DFT results

Q: What does DFT-LDA give for MnFeB2 (Amm2)?
A: The volume is 7.7 Å³ per atom.

Q: What does hybrid DFT (HSE06) give for Mg3Mn2FePt6 (Cmmm) (remark: not the ground state)?
A: The volume is 15.3 Å³ per atom.

Q: What does DFT (r2SCAN) give for Al2PBi (Pmc21)?
A: The volume is 25.7 Å³ per atom.

Q: What does DFT (PBEsol) give for InZn$_2$Ti$_3$ (Cmmm)?
A: The volume is 16.0 Å³ per atom.

Task: estimate the PET-MAD-S 1.6+D3(BJ) (machine-learned potential) result for Ga$_2$In$_2$S$_3$Se (P3m1) (pressurized to 3 GPa).
Answer: volume 22.8 Å³ per atom

In the lab, GaTe (C2/m) shows a volume of 29.94 Å³/atom (diffraction).
Task: estimate the rev-vdW-DF2 result for gallium monotelluride (Fmm2).
Answer: volume 31.1 Å³ per atom

As measured, Ni2V (Immm) has a volume of 11.57 Å³/atom (diffraction).
Q: What does WC give for Pt2Mo-type Ni$_2$V?
A: The volume is 11.0 Å³ per atom.

Task: estimate the GAM result for TaLaMg$_2$Se$_6$ (R$\bar{3}$).
Answer: volume 27.2 Å³ per atom

As measured, Rb2HfF6 (P-3m1) has a volume of 17.43 Å³/atom (diffraction).
Task: estimate the r2SCAN-L result for Rb2HfF6 (P-3m1).
Answer: volume 16.8 Å³ per atom

Q: What does DFT-LDA give for GeBi2SeTe3 (R3m) (+2.4% biaxial strain in the (11-20) plane)?
A: The volume is 30.3 Å³ per atom.

Q: What does HSE06+D3 give for AsGaO2S (P4mm)?
A: The volume is 13.9 Å³ per atom.

Task: estimate the r2SCAN+D3(BJ) result for C$_5$N$_4$ (R3c) (pressurized to 1.5 GPa).
Answer: volume 12.7 Å³ per atom

Q: What does HSE06+D3 give for RhAlI6 (C2)?
A: The volume is 35.0 Å³ per atom.

As measured, unstrained CdGeP2 (I-42d) has a volume of 22.15 Å³/atom (diffraction).
Task: estimate the hybrid DFT (HSE06) result for chalcopyrite cadmium germanium diphosphide (I$\bar{4}$2d) (+0.5% isotropic strain within the (001) plane).
Answer: volume 22.6 Å³ per atom

Q: What does DFT-LDA give for Zn$_3$PdCa$_2$ (R$\bar{3}$m)?
A: The volume is 17.8 Å³ per atom.

Q: What does rVV10 give for NbTlOBr$_4$ (C2) (pressurized to 2 GPa)?
A: The volume is 25.6 Å³ per atom.